{"formula": "Ti2TaMoNb2C6", "sg": "C2", "case": "(001)-plane biaxial strain: -0.5%", "xc": "PBEsol", "density of states within about 0.4 eV of the Fermi level [states/eV per atom]": 0.339, "energy relative to the unstrained cell [meV/atom]": 1.026, "mean in-plane stress, positive in tension [GPa]": -3.192}
{"formula": "rutile tin dioxide", "case": "external pressure of 4.5 GPa", "measured": "SnO2 (P42/mnm) at ambient pressure: volume 11.91 Å³/atom (diffraction)", "xc": "r2SCAN", "volume [Å³ per atom]": 11.8}
{"formula": "Ba2GaTaO6", "sg": "Fm-3m", "xc": "r2SCAN", "lattice constant a [Å]": 8.071, "density [g/cm³]": 7.850, "mean distance to the nearest neighbour [Å]": 2.176}
{"formula": "LiAg5Sb2O8", "sg": "P-4", "xc": "MACE-MPA-0 (machine-learned potential)", "remark": "doubtful: the cell and its end members may not have kept one structure", "energy of mixing from Ag3SbO4 and Li3SbO4 in the P-43n structure [meV/atom]": -2.207}
{"formula": "Hg3BeSe2Te2", "sg": "Pmm2", "xc": "PBEsol", "density [g/cm³]": 7.576, "mean distance to the nearest neighbour [Å]": 2.529, "lattice constant a [Å]": 4.244, "lattice constant b [Å]": 8.644, "lattice constant c [Å]": 6.118, "mean distance from the Be site to its 4 nearest neighbours [Å]": 2.400}
{"formula": "Ru2RhAl3", "sg": "Cmmm", "xc": "PBEsol", "remark": "without LO-TO splitting", "highest zone-center phonon [cm⁻¹]": 350}
{"formula": "Na2PtS2", "sg": "Immm", "xc": "PBEsol", "lowest optical phonon at the zone centre (negative if imaginary) [cm⁻¹]": 85.55, "mean electronic relative permittivity": 6.636, "long-wavelength refractive index (mean over directions)": 2.576}
{"formula": "SnPbGe3Si3", "sg": "Pm", "case": "(001)-plane biaxial strain: +0.8%", "xc": "GFN1-xTB (tight binding)", "remark": "without LO-TO splitting", "highest zone-center phonon [cm⁻¹]": 322}